Relaxed structures from a DFT study of BP (F-43m) with S on 6.25% of the P sites (2.7×10²¹ cm⁻³); periodic array of neutral dopants, at the undoped r2SCAN lattice

They can include metastable forms, forms that only their symmetry keeps from distorting, and reference structures, such as a clean host or a free molecule. Many lattices were held, and may come from another functional.

A doped cell (B16P15S), relaxed in r2SCAN on the undoped crystal's lattice:
{"group": "I-43m", "cell": {"a": 9.072}, "sites": [["B", "8c", 0.127, 0.127, 0.873], ["B", "24g", 0.125, 0.3748, 0.6252], ["P", "6b", 0, 0, 0.5], ["P", "24g", 0.0012, 0.2502, 0.2502], ["S", "2a", 0, 0, 0]]}
